Calculated properties

α-spodumene (AlLiSi2O6) by PBE0 -> a 9.510 Å, lattice parameter b 8.383 Å, unit-cell edge length c 5.222 Å, beta 110.52 degrees [experimental value: a = 9.474, b = 8.39, c = 5.219 Å (powder, 295 K, X-ray diffraction, on the paper's own axes)]
TiMgLa2O6 (space group No. 14) by r2SCAN+rVV10 -> a 5.545 Å, lattice parameter b 5.562 Å, unit-cell edge length c 9.595 Å, beta 125.22 degrees [experimental value: a = 5.564 Å (powder XRD, on the paper's own axes)]
goslarite (ZnSO4·7H2O) by HSEsol -> isotropic shear modulus 13.2 GPa, isotropic modulus of elasticity E 34.3 GPa, polycrystalline Poisson's ratio ν 0.302, single-crystal elastic constant C11 43.7 GPa, single-crystal elastic constant C12 22.3 GPa, single-crystal elastic constant C13 21.7 GPa
NiBa3Sb2O9 (space group No. 186) by r²SCAN -> Ni spin moment 1.62 Bohr magnetons
M-fergusonite NbSmO4 by RPBE -> atomic volume 13.8 Å³ per atom
NaAsS2 (space group P21/c) by r2SCAN+D4 -> atomic volume 22.9 Å³ per atom [experimental value: volume 23.13 Å³/atom (diffraction)]
Bi4GeTe7 (space group No. 164) by RPBE (remark: it relaxed far from the starting structure) -> enthalpy of formation -0.22 eV per atom [experimental value: formation enthalpy -191 kJ/mol]
FeGe(OH)6 (space group P1) by PBE+U -> Fe spin moment 3.50 Bohr magnetons
ZnGd2BaO5 (space group No. 62) by DFT-LDA -> Gd spin moment 6.76 Bohr magnetons
1T-NiTe2 (space group No. 164) by r2SCAN+rVV10 -> Ni spin moment 0.00 Bohr magnetons
Fe12PbO19 (space group No. 194) by HSEsol -> calculated smallest direct band-gap energy E_g,dir 2.97 eV
VCu2RbS4 (space group No. 40), on the r2SCAN structure by r2SCANh -> calculated smallest direct band-gap energy E_g,dir 2.06 eV [experimental value: band gap 1.45 eV (optical measurement)]
ZnSb2O6 (space group P42/mnm) by optB88-vdW -> a 4.728 Å, unit-cell edge length c 9.427 Å [experimental value: a = 4.66, c = 9.24 Å (tetragonal)]
orthorhombic ZrSrO3 (space group No. 62) by optB86b-vdW -> a 5.840 Å, lattice parameter b 8.207 Å, unit-cell edge length c 5.791 Å [experimental value: a = 4.1 Å (perovskite, on the paper's own axes)]
SrBi2Nb2O9 (space group Cmc21) by optB86b-vdW (remark: without LO-TO splitting) -> highest optical phonon frequency at Γ 863 cm-1
KAl3S2O14H6 (space group No. 166) by r²SCAN -> compression modulus 64 GPa
HgCl2 (space group No. 62), on the r2SCAN+rVV10 structure by TASK -> calculated smallest direct band-gap energy E_g,dir 3.99 eV [experimental value: band gap 4.4 eV]
Fe2SrAs2 (space group No. 139) by PBEsol, harmonic, on the crystal relaxed again in that (remark: relaxed again to a c axis 7% shorter than its ground state's; without LO-TO splitting) -> highest optical phonon frequency at Γ 314 cm-1 [experimental value: highest zone-centre phonon 264 cm⁻¹ (tetragonal ThCr2Si2 type, 300 K, polarized Raman scattering)]
TlAsSe2 (space group P21/c) by BEEF-vdW (remark: it relaxed far from the starting structure) -> atomic volume 32.2 Å³ per atom [experimental value: volume 27.29 Å³/atom (293 K, diffraction)]
AgInTe2 (space group I-42d) by optB88-vdW -> atomic volume 34.7 Å³ per atom [experimental value: volume 33.02 Å³/atom (diffraction)]
ilmenite FeTiO3 (space group R-3) by PBE+U (remark: in its own antiferromagnetic order) -> net spin moment 0.00 μB per atom
Cu4O3 (space group I41/amd) by RPBE -> Cu spin moment 0.43 Bohr magnetons [experimental value: ordered moment 0.46 μB (single crystal, for Cu, single-crystal neutron diffraction)]
ferroelectric LiNbO3 (space group R3c) by optB88-vdW -> single-crystal elastic constant C33 231 GPa, single-crystal elastic constant C44 60.0 GPa, single-crystal elastic constant C66 69.0 GPa [experimental value: C33 242 GPa (single crystal, 298 K), C44 60 GPa (single crystal, constant field), C66 75 GPa (single crystal, from (c11-c12)/2)]
vulcanite CuTe (space group Pmmn) by optB86b-vdW -> longitudinal sound velocity 2.76 km/s, v_T 1.57 km/s, Debye characteristic temperature 180 K
Rh2GdSi2 (space group No. 139) by GGA-PBEsol -> Gd spin moment 7.01 Bohr magnetons
LaCuOTe (space group P4/nmm) by PBE+D3 -> enthalpy of formation -1.90 eV per atom
B2 AuEr by SCAN -> a 3.501 Å [experimental value: a = 3.535 Å (diffraction)]
thiospinel Cr2ZnS4 by PBEsol, Reuss's bound at 300 K, on the crystal relaxed again in that -> compression modulus 94 GPa [experimental value: bulk modulus 96 GPa (300 K, synchrotron powder XRD in a diamond anvil cell with helium)]
B1 HfN by r2SCAN+D4 -> compression modulus 286 GPa [experimental value: bulk modulus 260 GPa]
orthorhombic perovskite FeSmO3 by B3LYP (remark: in its own antiferromagnetic order; 4f moments left out) -> net spin moment 0.00 μB per atom [experimental value: saturation moment per atom 0.0082 μB (orthoferrite, in a saturating field, weak ferromagnetic moment of canted antiferromagnet)]
antifluorite Mg2Ge (space group Fm-3m) by rVV10 -> single-crystal elastic constant C33 104 GPa, single-crystal elastic constant C44 41.2 GPa, single-crystal elastic constant C66 41.2 GPa [experimental value: C44 47 GPa (single crystal, 298 K, adiabatic)]
PdTe2 (space group P-3m1) by AM05 -> atomic volume 23.9 Å³ per atom [experimental value: volume 23.90 Å³/atom (113 K, diffraction)]